Calculated properties

At the HSE06 level, Zr6MnSn2 in P-62m, no. 189 (external pressure of 8 GPa) shows an average DOS within approximately ±0.2 eV of the Fermi level of 0.827 states/eV per atom.
At the rev-vdW-DF2 level, Ga3Se2S in P3m1, no. 156 ((0001) in-plane biaxial strain of +1.5%) shows an average volume per atom of 24 Å^3/atom.
According to HSEsol, AuCu4In in Cmmm, no. 65 (at the lattice parameters of AuAg4In) has a theoretical band-gap energy of 0.0 eV.
At the r2SCAN level, Fe2Ru9Ag in P4/mmm, no. 123 (remark: doubtful) shows a density of 11.42 g/cm^3, an average nearest-neighbor distance of 2.639 Å, a unit-cell parameter a of 3.801 Å, a unit cell dimension c of 11.37 Å and a ⟨d⟩ from the Ag site to its 12 NNs of 2.738 Å.
According to PET-MAD-S 1.6 (machine-learned potential), MgPd5Hg2 in I4/mmm, no. 139 has a bulk modulus B of 121 GPa.
At the PBEsol level, CeNiHg in P-62m, no. 189 shows an average DOS within approximately ±0.2 eV of the Fermi level of 1.677 states/eV per atom.
At the PET-OMat-S (machine-learned potential) level, Co5Pd4Ni in P3m1, no. 156 (uniaxial strain ∥ [1-100]: +1%) shows an average volume per atom of 13 Å^3/atom.
According to MACE-MPA-0 (machine-learned potential), Fe6InGe in P4/mmm, no. 123 (remark: without LO-TO splitting) has a highest phonon wavenumber at q = 0 (without LO–TO splitting) of 236 cm-1.
According to PBEsol, ScMnAsO in P4/nmm, no. 129 (moments aligned in the same direction) has an average volume per atom of 14 Å^3/atom.
According to vdW-DF2, carbon dioxide in Pbcn, no. 60 (external pressure of 1.5 GPa) has an average volume per atom of 13 Å^3/atom. When CO2 (Pa-3) at ambient pressure is measured, the volume is 14.82 Å³/atom (150 K, diffraction).
At the v2-sregTM level, Sc5PdGe4 in P4/mmm (remark: doubtful: the average over energy may be far from the value at the Fermi level itself, and can even change the other way) shows an average DOS within approximately ±0.2 eV of the Fermi level of 0.767 states/eV per atom.
According to PBEsol, Sr2LuBiO6 in C2/m, no. 12 ((010) in-plane biaxial strain of -1.6%) (remark: doubtful) has a harmonic average of the effective mass of holes over crystal directions of 1.471 m_e.
According to HLE17, YTaN2O in P3221, no. 154 has a theoretical lowest direct band-gap energy E_dir of 2.076 eV. Experiment gives YTaN2O (alloy, Pnma) a band gap of 2.1 eV (diffuse reflectance).
At the r2SCAN+rVV10 level, Hf2Ni2AlAs in I-42d, no. 122 (uniaxial strain ∥ [001]: -1%) shows a theoretical lowest direct band-gap energy E_dir of 0.678 eV.
At the PBEsol level, YZr4TiGe4 in P4/m (remark: without LO-TO splitting) shows a highest phonon wavenumber at q = 0 (without LO–TO splitting) of 255 cm-1.
According to HSE06, GaLuO3 in P2/m, no. 10 has a conduction-band effective mass of 0.44 m_e.
According to r2SCAN, La4GeAsTe2 in P2/m, no. 10 ((010) in-plane biaxial strain of +1%) has a unit-cell parameter a of 7.830 Å, a cell parameter along the b axis of 4.448 Å, a unit cell dimension c of 7.987 Å, a density of 6.054 g/cm^3, an average nearest-neighbor distance of 3.141 Å and a shortest center-to-vertex distance in the Te coordination polyhedron of 3.312 Å.
According to r2SCAN, Ta3MoCo2Cu2 in P4mm, no. 99 has an average DOS within approximately ±0.2 eV of the Fermi level of 0.532 states/eV per atom, an electron spin polarization in an energy window around E_F of 17.21 %, a C11 of 324.0 GPa, a C12 of 127.8 GPa, a C13 of 174.9 GPa and a C33 of 325.3 GPa.
According to HSE06, UIr2Ge2 in I4/mmm, no. 139 ((001) in-plane biaxial strain of +2%) (remark: not the ground state) has a theoretical band-gap energy of 0.0 eV.
According to optPBE-vdW, Ag2SnSiTe4 in P1, no. 1 (remark: doubtful: it includes the strain energy of another functional's geometry) has a relative energy vs. Fmm2 ordering of 39.75 meV/atom.
At the PBEsol level, Li4HgP2 in R-3m shows a harmonic average of the effective mass of holes over crystal directions of 0.587 m_e.
At the LDA level, MgFeIr2 in Fm-3m, no. 225 shows a magnetization M of 1.0 μB per atom.
At the PET-OMat-S+D3(BJ) (machine-learned potential) level, half-Heusler TiNiPb in F-43m, no. 216 shows a frequency of the lowest Γ-point optical mode (negative values denote imaginary frequencies) of 197.7 cm-1.
According to HSE06, MgCdS2 in Pmc21, no. 26 has a density of 3.468 g/cm^3, an average nearest-neighbor distance of 2.473 Å, a unit-cell parameter a of 4.099 Å, a cell parameter along the b axis of 7.079 Å, a unit cell dimension c of 6.629 Å and a ⟨d⟩ from the Cd site to its 4 NNs of 2.549 Å.
According to rVV10, hafnium pentatelluride in Cmcm, no. 63 has a formation enthalpy of -0.4 eV/atom.
According to r2SCAN, MgCr5Se8 in F-43m, no. 216 has a magnetization M of 1.1 μB per atom.
At the r2SCAN level, Hg2Sn2S3Te in P4mm, no. 99 shows a density of 7.109 g/cm^3, an average nearest-neighbor distance of 2.754 Å, a unit-cell parameter a of 4.048 Å, a unit cell dimension c of 12.29 Å and a mean radius of the first coordination shell around the tin site of 2.850 Å.
According to r2SCAN, Pt7Ge in Fm-3m, no. 225 (uniaxial strain ∥ [110]: -1%) has an average volume per atom of 15 Å^3/atom.
According to MS1, CS2 in Cmce has a harmonic average of the effective mass of holes over crystal directions of 1.732 m_e.
According to r2SCAN+D3(BJ), C10H8N2S2 in P21/c (at 6 GPa) has a harmonic average of the effective mass of holes over crystal directions of 1.044 m_e.
At the r2SCAN+D3(BJ) level, carbon ditelluride in P42/mnm, no. 136 (external pressure of 0.5 GPa) (remark: doubtful) shows a harmonic average of the effective mass of holes over crystal directions of 0.540 m_e.
According to PBEsol, UNiAs2 in P4/nmm, no. 129 (remark: not the ground state) has an average DOS within approximately ±0.2 eV of the Fermi level of 1.421 states/eV per atom, an electron spin polarization in an energy window around E_F of 72.73 % and a largest local spin magnetic moment μ_spin of 1.276 μ_B.